Simulation summary

Zr2HfIn3 in P4/mmm, no. 123 by PET-OMAD-S (machine-learned potential) (remark: without LO-TO splitting) -> highest-frequency Γ mode without LO–TO splitting 192 cm⁻¹
Ba2GeO4 in I4/mmm, +1% uniaxial strain along [001] by HISS (remark: without LO-TO splitting) -> highest-frequency Γ mode without LO–TO splitting 561 cm⁻¹
In3AlP2Sb2 in P3m1 by MACE-MPA-0 (machine-learned potential) (remark: without LO-TO splitting) -> highest-frequency Γ mode without LO–TO splitting 392 cm⁻¹
Co4Ni5 in I4/mmm, no. 139 by GGA-PBEsol (remark: without LO-TO splitting) -> highest-frequency Γ mode without LO–TO splitting 289 cm⁻¹
MgSe (magnesium selenide) in P4_2/mnm, no. 136 by GGA-PBEsol (remark: without LO-TO splitting) -> highest-frequency Γ mode without LO–TO splitting 309 cm⁻¹
PdSbAs in Pmn2_1, no. 31, +1.6% equibiaxial strain in (001) by HISS (remark: without LO-TO splitting) -> highest-frequency Γ mode without LO–TO splitting 238 cm⁻¹
ordered AgIn2.5Al0.5 in I4/mmm, no. 139 by GGA-PBEsol (remark: without LO-TO splitting) -> highest-frequency Γ mode without LO–TO splitting 187 cm⁻¹
Zr2Sn3S4Se6 in P3m1, no. 156 by r²SCAN+D3(BJ) (remark: without LO-TO splitting) -> highest-frequency Γ mode without LO–TO splitting 332 cm⁻¹
Sc2NO in R-3m, no. 166 by MACE-MPA-0 (machine-learned potential) (remark: without LO-TO splitting) -> highest-frequency Γ mode without LO–TO splitting 496 cm⁻¹
hexagonal tungsten silicide, +2% equibiaxial strain in (10-10) by AM05 (remark: without LO-TO splitting) -> highest-frequency Γ mode without LO–TO splitting 420 cm⁻¹ [experimental value: WSi2 (I4/mmm): highest zone-centre phonon 450 cm⁻¹ (film, Raman scattering)]
SnCl3Br in Pmn2_1, no. 31, at 3 GPa by rVV10 (remark: without LO-TO splitting) -> highest-frequency Γ mode without LO–TO splitting 368 cm⁻¹
SnHg2Zn2Te5 in R3m, no. 160 by GGA-PBEsol (remark: without LO-TO splitting) -> highest-frequency Γ mode without LO–TO splitting 175 cm⁻¹